DFT results

* Be4Si2O7(OH)2 (space group Cmc21): r2SCAN formation energy from the elements -2.67 eV atom⁻¹
* yellow-phase CsSnI3 (space group Pnma): PBE+D3 a-axis lattice constant 10.439 Å, length of lattice vector b 4.708 Å, c 17.711 Å [expt.: a = 10.35, b = 4.763, c = 17.684 Å (300 K, X-ray diffraction, on the paper's own axes)]
* Ag2WO4 (space group Pnn2, no. 34): revPBE average volume per atom 15.8 Å^3/atom
* FeGe(OH)6 (space group P1): LDA bulk modulus K 113 GPa [expt.: FeGe(OH)6 (tetragonal stottite, P42/n): bulk modulus = 78.4 GPa (single crystal, 300 K, high-pressure single-crystal X-ray diffraction)]
* GdIr2 (space group Fd-3m, no. 227): AM05 formation energy from the elements -0.74 eV atom⁻¹ [expt.: formation enthalpy = -210 kJ/mol (powder, direct synthesis calorimetry)]
* Cs2ZnGe3Se8 (space group P212121), on the r2SCAN+rVV10 structure: PBE0 theoretical band gap 3.01 eV [expt.: band gap = 2.31 eV (orthorhombic)]
* bromellite (BeO): r2SCAN+D3 formation energy from the elements -3.00 eV atom⁻¹ [expt.: formation enthalpy = -610.9 kJ/mol (hexagonal, 293 K)]
* palladosilicide (Pd2Si): PBE0 formation energy from the elements -0.86 eV atom⁻¹ [expt.: formation enthalpy = -0.828 eV/atom (298 K)]
* VOCl (space group Pmmn, no. 59): r2SCAN formation energy from the elements -2.23 eV atom⁻¹ [expt.: formation enthalpy = -607 kJ/mol (298.15 K)]
* Cs2HgSe2 (space group Pbam): r2SCAN+D4 average volume per atom 41.0 Å^3/atom [expt.: volume = 39.83 Å³/atom (100 K, diffraction)]
* MgNb2O6 (space group Pbcn): PBE0 static k value 21.6 [expt.: static permittivity = 21 (ceramic, 298 K)]
* vulcanite CuTe: BLYP formation energy from the elements -0.07 eV atom⁻¹ [expt.: formation enthalpy = -23.6 kJ/mol (powder, 298 K, emf)]
* TaPt3 (space group P21/m, no. 11): BEEF-vdW formation energy from the elements -0.68 eV atom⁻¹
* defect chalcopyrite CdIn2Te4 (space group I-4), on the r2SCAN+rVV10 structure: LC-ωPBE theoretical E_g (direct) 5.92 eV [expt.: smallest direct gap = 1.25 eV (293 K, unpolarized, optical absorption)]
* LaCuOS (space group P4/nmm, no. 129): BLYP formation energy from the elements -2.10 eV atom⁻¹
* Cs2CdGe3Se8 (space group P212121, no. 19): B3LYP (remark: it relaxed far from the starting structure) a-axis lattice constant 8.030 Å, length of lattice vector b 14.482 Å, c 18.465 Å [expt.: a = 7.705, b = 12.682, c = 17.821 Å (293 K, diffraction, on the paper's own axes)]